Computed values

Q: What does HSE06 give for Cs2ZnO2 (Ibam)?
A: The theoretical minimum direct band gap is 3.458 eV.

Q: What does optB88-vdW give for GaBNP (P3m1) (-2.4% biaxial strain in the (0001) plane)?
A: The average electron effective mass is 0.25 m₀.

Task: estimate the rev-vdW-DF2 result for Br₃I₃InNa₂Sb (#1) (remark: doubtful: it includes the strain energy of another functional's geometry).
Answer: enthalpy of mixing ΔH_mix from the R3 end members Na₂InSbI₆ and Na₂InSbBr₆ 12.53 meV/atom

Task: estimate the PET-MAD-S 1.6 (machine-learned potential) result for K2PtF6 (Fm-3m).
Answer: cell volume per atom 15.5 Å³ per atom
When K2PtF6 (P-3m1) is measured, the volume is 14.81 Å³/atom (diffraction).

Q: What does PET-OMat-S+D3(BJ) (machine-learned potential) give for ZnSiN₂ (zinc silicon nitride) (#166) (under uniaxial strain of +1% in the [112̄0] direction)?
A: The cell volume per atom is 8.6 Å³ per atom.

Q: What does HSE06 give for Ag2SnH6 (Fm-3m) (remark: doubtful: it includes the strain energy of another functional's geometry)?
A: The formation energy from the elements is 0.75 eV/atom.

Task: estimate the Stillinger-Weber (force field) result for Hg₄Se₄TeZn (#44).
Answer: lowest Γ-point phonon frequency excluding acoustic modes (imaginary reported as negative) 35.82 cm^-1

Q: What does r²SCAN+D3(BJ) give for NbTe2IBr (P-1)?
A: The formation energy from the elements is -0.70 eV/atom.

Task: estimate the PET-MAD-S 1.6 (machine-learned potential) result for La2Rh (R-3m) (-2.4% biaxial strain in the (0001) plane, other dimensions held).
Answer: lowest Γ-point phonon frequency excluding acoustic modes (imaginary reported as negative) 74.64 cm^-1

Q: What does BLYP give for Ba3GeO5 (P-43m)?
A: The formation energy from the elements is -2.54 eV/atom.

Q: What does PET-OMat-S (machine-learned potential) give for MgZrIrIn (F-43m) (-1.5% biaxial strain in the (001) plane) (remark: without LO-TO splitting)?
A: The top zone-centre optical mode is 288 cm^-1.

Q: What does GW (G0W0@HSE06) give for IrSiTa (#216)?
A: The theoretical band-gap energy is 1.24 eV.

Task: estimate the PBEsol result for AgCdCuGeS₂Te₂ (#1).
Answer: formation energy from the elements -0.24 eV/atom

Task: estimate the PBEsol+U result for Hf₂OTi₂ (#123) (under uniaxial strain of +2% in the [110] direction).
Answer: theoretical band-gap energy 0.00 eV

Task: estimate the PBEsol result for Cd₂Mg₂SeTe₃ (#42).
Answer: polycrystalline shear wave velocity 1.663 km/s and θ_D from elastic constants 175.5 K

Q: What does HSE06+D3(BJ) give for CaFCl (R-3m)?
A: The theoretical band-gap energy is 7.24 eV.

Task: estimate the r²SCAN+rVV10 result for Ge₂S₁₀Sn₃ (#164) (-2.4% equibiaxial strain in (0001), other strain components zero).
Answer: lowest Γ-point phonon frequency excluding acoustic modes (imaginary reported as negative) 16.86 cm^-1

Q: What does DD-r²SCANH+SOC give for BaMgAsBr (P4/nmm) (+2% biaxial strain in the (110) plane, other dimensions held)?
A: The theoretical minimum direct band gap is 2.453 eV.

Q: What does ωB97X give for CsKNb₂O₆ (#160)?
A: The theoretical band-gap energy is 9.66 eV.

Task: estimate the rVV10 result for Sn3GeS2Se6 (P3m1) (+2.4% uniaxial strain along [1-100], other dimensions held) (remark: without LO-TO splitting).
Answer: top zone-centre optical mode 287 cm^-1

Task: estimate the PBEsol result for BiIn₂LaS₄ (#10).
Answer: cell volume per atom 26.5 Å³ per atom

Task: estimate the PET-OMat-S (machine-learned potential) result for hexagonal zirconium monoxide (+5.4% shear deformation between [0001] and [11̄00]).
Answer: lowest Γ-point phonon frequency excluding acoustic modes (imaginary reported as negative) 195.4 cm^-1

Q: What does r²SCAN give for NiGe₂ (nickel digermanide) (#58)?
A: The cell volume per atom is 15.3 Å³ per atom.

Task: estimate the PBEsol result for CaMg₂Se₃Te₃Y₃ (#8).
Answer: longitudinal acoustic velocity (polycrystalline average) 4.373 km/s, polycrystalline shear wave velocity 2.467 km/s and θ_D from elastic constants 279.1 K

Q: What does PET-OMat-S (machine-learned potential) give for LaMoN₂ (#123)?
A: The single-crystal elastic constant C44 is 90.83 GPa, the VRH Poisson's ratio is 0.234, the longitudinal acoustic velocity (polycrystalline average) is 6.584 km/s, the polycrystalline shear wave velocity is 3.880 km/s and the θ_D from elastic constants is 526.6 K.

Task: estimate the rev-vdW-DF2 result for AsGeLa₂Pd₂ (#187).
Answer: cell volume per atom 23.0 Å³ per atom

Task: estimate the HSE06+D3(BJ) result for GaInS₃ (#36) (under uniaxial strain of -2% in the [100] direction).
Answer: cell volume per atom 21.3 Å³ per atom

Q: What does PBEsol give for delafossite PdCoO2 (R-3m) (+2.4% shear strain between [11-20] and [0001])?
A: The electrical resistivity at 300 K is 4.5 uOhm cm.
As measured, unstrained PdCoO2 (R-3m) has a resistivity of 3.05 μΩ cm (in the basal plane, 295 K, ion-beam-patterned bars).

Q: What does r²SCAN give for BeS₆Zn₅ (#156) (remark: without LO-TO splitting)?
A: The top zone-centre optical mode is 590 cm^-1.

Task: estimate the HSE06+BSE result for O₆ScSr₂Ta (#123) (in the unit cell of Ba₂ScTaO₆).
Answer: RI at 589 nm (incl. excitons) 2.240

Q: What does optB88-vdW give for Au₂Cs₃KP₂ (#6)?
A: The cell volume per atom is 34.0 Å³ per atom.

Task: estimate the DD-RSH-CAM result for Al₆Si₅ (#167) (biaxial ε_∥ = -1.6%, (0001) plane).
Answer: theoretical minimum direct band gap 1.034 eV